crystal & space group & system & experiment & method & remark & result \\
\hline
Mg$_{4}$CuO$_{5}$ & I4/mmm, No. 139 & - & - & SevenNet-0 (machine-learned potential) & - & energy of formation -2.27 eV/atom \\
Ca$_{3}$VCAs$_{2}$ & P$\bar{6}$m2, No. 187 & - & - & MACE-MPA-0 (machine-learned potential) & without LO-TO splitting & top optical phonon 307 cm-1 \\
MoSSe & P$\bar{6}$m2, No. 187 & +6.75% shear strain between [11-20] and [1-100] & MoSSe (P3m1): band gap 1.96 eV (film, 1 layer, 13 K, scanning tunnelling spectroscopy) & GW (G0W0 from PBE) & - & theoretical band gap 1.14 eV \\
Sc$_{2}$HgO$_{2}$Te$_{2}$ & R3m, No. 160 & - & - & PBE+D3(BJ) & - & density of states within about 0.2 eV of the Fermi level 0.335 states/eV per atom \\
Ru4Ge3Si & R3 & -1% biaxial strain in the (11-20) plane & - & PET-MAD-S 1.6 (machine-learned potential) & - & energy relative to the unstrained cell 2.619 meV/atom; mean in-plane stress, positive in tension -3.008 GPa \\
Fe$_{5}$Co$_{4}$Pt & P4/mmm, No. 123 & - & - & PET-OMat-S (machine-learned potential) & - & energy of formation -0.07 eV/atom \\
Mo$_{4}$Co$_{3}$ & R3, No. 146 & at 10 GPa & - & EAM (force field) & - & volume 13.3 Å³/atom \\
SrAs2O6 & P-31m & at 4 GPa & - & PBE0@PBE & - & theoretical smallest direct gap 6.880 eV \\
NbWMo5 & Fmm2 & +1.6% uniaxial strain along [001] & - & DFT-PBEsol & - & volume 15.7 Å³/atom \\
SnSc$_{2}$S$_{2}$Te$_{2}$ & I$\bar{4}$m2, No. 119 & - & - & PET-MAD-S 1.6 (machine-learned potential) & without LO-TO splitting & top optical phonon 284 cm-1 \\
AuAg2Sn & Pmm2 & +1.6% biaxial strain in the (010) plane & - & DFT-PBEsol & - & longest distance from Au to its first shell of neighbours 3.114 Å; strain normal to the (010) plane -1.734 % \\
WMoO$_{4}$ & Cmmm, No. 65 & - & - & DFT-PBEsol & - & volume 10.9 Å³/atom \\
4H-SiC & - & +0.75% biaxial strain in the (0001) plane & unstrained SiC (R3m): volume 10.35 Å³/atom (diffraction) & Vashishta (force field) & - & volume 10.4 Å³/atom \\
NbSiC$_{2}$ & P6$_{3}$mc, No. 186 & - & - & PET-OMat-S (machine-learned potential) & - & shear modulus (Hill average) 80.08 GPa; Young's modulus (Hill average) 209.8 GPa; elastic constant C11 321.0 GPa; elastic constant C12 112.8 GPa; elastic constant C13 109.6 GPa; elastic constant C33 355.1 GPa \\
W2Mo2S7Se & Cm & +2.4% biaxial strain in the (100) plane, other dimensions held & - & PET-OMat-S+D3(BJ) (machine-learned potential) & - & energy relative to the unstrained cell 16.45 meV/atom; mean in-plane stress, positive in tension 5.916 GPa \\
FeCoB$_{2}$ & I$\bar{4}$m2, No. 119 & -1.5% biaxial strain in the (001) plane & - & MACE-MPA-0 (machine-learned potential) & - & energy relative to the unstrained cell 4.751 meV/atom; mean in-plane stress, positive in tension -6.625 GPa \\